| Crystal | Symmetry | Functional | Cell volume per atom [Å³ per atom] | observed |
|---|---|---|---|---|
| Li3Zn | Pm-3m | r2SCAN meta-GGA | 16.6 | - |
| In4As3Te | #121 | r2SCAN+rVV10 | 31.0 | - |
| Mo2WSe2S4 | #156 | HSE06+D3 | 17.4 | - |
| Mg4Ti2O5N | P-3m1 | r2SCAN meta-GGA | 9.4 | - |
| Sr2GaSbO6 | I4/m | HSE06 hybrid DFT | 12.2 | - |
| calcium metatantalate | #162 | r2SCANh | 13.2 | CaTa2O6 (Pnma): volume = 12.41 Å³/atom (diffraction) |
| La2Be2O5 | C2/c | r2SCAN meta-GGA | 11.4 | - |
| ZrMgSb | #139 | r2SCAN meta-GGA | 23.5 | - |
| Ga2InSb3 | #9 | r2SCAN+rVV10 | 30.4 | - |
| MnMoO4 | I41/a | r2SCAN+U | 11.5 | MnMoO4 (C2/m): volume = 14.23 Å³/atom (diffraction) |
| YSi3O | #164 | r2SCAN meta-GGA | 18.3 | - |
| Sn4O2IBrF2 | #53 | MS2 | 21.3 | - |
| InCo2Nb2Sb | #115 | r2SCAN+rVV10 | 17.2 | - |
| SbOCl2 | #70 | HSE06+D3 | 22.2 | - |
| manganese monoboride | #63 | revTPSS | 8.2 | MnB (Pnma): volume = 8.59 Å³/atom (300 K, diffraction) |
| InIr3B | #221 | r2SCAN meta-GGA | 14.2 | - |
| CuLuO3 | #2 | r2SCAN+U+rVV10 | 11.7 | - |
| SnAlGaO5 | #8 | r2SCAN meta-GGA | 12.5 | - |
| Fe6GeTe6S2 | C222 | r2SCAN meta-GGA | 26.0 | - |
| TiB4 | Immm | GGA-PBEsol | 8.4 | - |
| Ir2Re | #194 | r2SCAN+rVV10 | 14.3 | - |
| ZrSc2NaO2N2 | #194 | r2SCAN+rVV10 | 11.6 | - |
| theta-aluminum oxide | - | r2SCAN meta-GGA | 9.4 | volume = 9.37 Å³/atom (diffraction) |
| CaGeSBr | #164 | r2SCAN+rVV10 | 27.0 | - |
| InAlO3 | Pna21 | r2SCAN meta-GGA | 11.3 | - |
| cubic tungsten(VI) oxide | - | r2SCAN+U | 13.7 | WO3 (P21/c): volume = 13.24 Å³/atom (diffraction) |
| WTaB | #46 | GGA-PBEsol | 12.7 | - |
| ordered Sr0.75Ca0.25B2O4 | #32 | r2SCAN meta-GGA | 11.9 | - |
| MoV2Se | #129 | r2SCAN meta-GGA | 16.2 | - |
| La2TaNbO2N4 | Pmn21 | HSE06 hybrid DFT | 13.3 | - |
| InAs7Se12 | #7 | r2SCAN+rVV10 | 25.1 | - |
| Sc4SbS3 | P63/mmc | r2SCAN meta-GGA | 19.4 | - |